r2SCAN meta-GGA run on Zn3CdSTe3 (Pm), tellurium-site bromine (BrTe) (site 3 of 6), site fraction 1/12 finished: theoretical widest band gap in the vicinity of the Fermi level = 0.943 eV, theoretical HOMO-LUMO gap = 0.000 eV
GFN1-xTB (tight binding) run on GeSi13 (R3m), silicon-site phosphorus (PSi) (site 2 of 13), 2.56% P substitution finished: theoretical widest band gap in the vicinity of the Fermi level = 0.459 eV, theoretical HOMO-LUMO gap = 0.000 eV
r2SCAN0 run on Cd3STe2 (P3m1), sulfur-site bismuth (BiS), site fraction 1/4 finished: theoretical widest band gap in the vicinity of the Fermi level = 1.235 eV, theoretical HOMO-LUMO gap = 1.235 eV, net spin magnetization integrated over the cell = 1 μ_B, maximum local spin moment = 0.326 μ_B
HISS run on anti-Ruddlesden–Popper Bi2Ca4O, neutral calcium vacancy (VCa) (10-fold site), calculated in a cell of 35 atoms (remark: doubtful: the moment doesn't fit the electron count, so bands are partly filled on this k-mesh) finished: theoretical widest band gap in the vicinity of the Fermi level = 1.688 eV, theoretical HOMO-LUMO gap = 0.000 eV, net spin magnetization integrated over the cell = 1.25 μ_B, maximum local spin moment = 0.192 μ_B
SCAN run on Pt2Sn2S7Te (Cm), neutral platinum antisite on the sulfur site (PtS) (site 5 of 5), calculated in a cell of 24 atoms finished: theoretical widest band gap in the vicinity of the Fermi level = 0.922 eV, theoretical HOMO-LUMO gap = 0.922 eV
DFT (PBEsol) run on Al6N5As (R3), Si substituting for As, 1 in 4 finished: theoretical widest band gap in the vicinity of the Fermi level = 1.463 eV, theoretical HOMO-LUMO gap = 0.227 eV
HSE06 hybrid DFT run on NbLaNaKO5 (P4/nmm) finished: theoretical widest band gap in the vicinity of the Fermi level = 5.088 eV, theoretical HOMO-LUMO gap = 5.088 eV
RS-DDH run on ScLa3O6 (Cmc21), oxygen-site nitrogen (NO) (site 1 of 4), site fraction 1/24 (remark: doubtful) finished: theoretical widest band gap in the vicinity of the Fermi level = 2.865 eV
DD-r2SCANH run on scheelite-type calcium molybdenum oxide, molybdenum-site lead (PbMo), site fraction 1/8 (remark: doubtful) finished: theoretical widest band gap in the vicinity of the Fermi level = 1.885 eV; vs experiment: undoped CaMoO4 (I41/a): band gap = 4.76 eV (single crystal, optical absorption edge)
DFT-LDA run on OsBaF6 (R-3m) finished: theoretical widest band gap in the vicinity of the Fermi level = 2.334 eV, theoretical HOMO-LUMO gap = 0.000 eV
PBE0 run on YSc2GaN4 (Pm), neutral Y-on-Ga antisite, 32-atom cell finished: theoretical widest band gap in the vicinity of the Fermi level = 3.542 eV, theoretical HOMO-LUMO gap = 3.542 eV
r2SCAN+D4 run on SbBrCl3 (P1) finished: theoretical widest band gap in the vicinity of the Fermi level = 1.991 eV, theoretical HOMO-LUMO gap = 1.714 eV
r2SCAN meta-GGA run on Ba2SiTe4 (P21/m), La substituting for Ba (site 2 of 2), 1 in 8 (remark: doubtful: the cell may not be fully relaxed) finished: theoretical widest band gap in the vicinity of the Fermi level = 1.286 eV
evGW0@r2SCAN run on Tl2CuAsO4 (P21) finished: theoretical widest band gap in the vicinity of the Fermi level = 3.276 eV, theoretical HOMO-LUMO gap = 3.276 eV
HSE06 hybrid DFT run on HgGaTeI, Zn substituting for Ga in a sheet, 1 in 9 finished: theoretical widest band gap in the vicinity of the Fermi level = 1.272 eV, theoretical HOMO-LUMO gap = 0.575 eV, net spin magnetization integrated over the cell = 1 μ_B, maximum local spin moment = 0.198 μ_B
rev-vdW-DF2 run on cadmium carbodiimide (CdCN2) (R-3m) finished: theoretical widest band gap in the vicinity of the Fermi level = 2.255 eV, theoretical HOMO-LUMO gap = 2.255 eV
DD-RSH-CAM run on chalcopyrite silver indium disulfide (I-42d) finished: theoretical widest band gap in the vicinity of the Fermi level = 1.851 eV, theoretical HOMO-LUMO gap = 1.851 eV; vs experiment: band gap = 1.9 eV (chalcopyrite, direct, at unspecified low temperature, electroreflectance)
HSE06 hybrid DFT run on Sc3YC2S2 (P3m1), neutral carbon vacancy (VC) (next to 3 Sc and 3 Y), calculated in a cell of 32 atoms finished: theoretical widest band gap in the vicinity of the Fermi level = 0.502 eV, theoretical HOMO-LUMO gap = 0.000 eV
HSE06 hybrid DFT run on GaInS2Se (Cm) finished: theoretical widest band gap in the vicinity of the Fermi level = 1.335 eV, theoretical HOMO-LUMO gap = 1.335 eV
DD-RSH-CAM run on HgMg3Se4 (Pmn21), mercury-site cadmium (CdHg), site fraction 1/4 finished: theoretical widest band gap in the vicinity of the Fermi level = 3.218 eV, theoretical HOMO-LUMO gap = 3.218 eV
r2SCAN meta-GGA run on ullmannite-type IrSbS, sulfur-site bromine (BrS), site fraction 1/8 (remark: doubtful: the moment doesn't fit the electron count, so bands are partly filled on this k-mesh) finished: theoretical widest band gap in the vicinity of the Fermi level = 1.215 eV, theoretical HOMO-LUMO gap = 0.000 eV
DFT (PBEsol) run on KAgZrF6 (P312), neutral K interstitial, 27-atom cell finished: theoretical widest band gap in the vicinity of the Fermi level = 1.929 eV, theoretical HOMO-LUMO gap = 0.220 eV
HSE06 hybrid DFT run on SrMg2H6 (P4/mmm), Au substituting for Mg, 1 in 8 (remark: doubtful) finished: theoretical widest band gap in the vicinity of the Fermi level = 0.538 eV
DFT (PBEsol) run on PtSnHfS6 (P3m1) finished: theoretical widest band gap in the vicinity of the Fermi level = 0.661 eV, theoretical HOMO-LUMO gap = 0.661 eV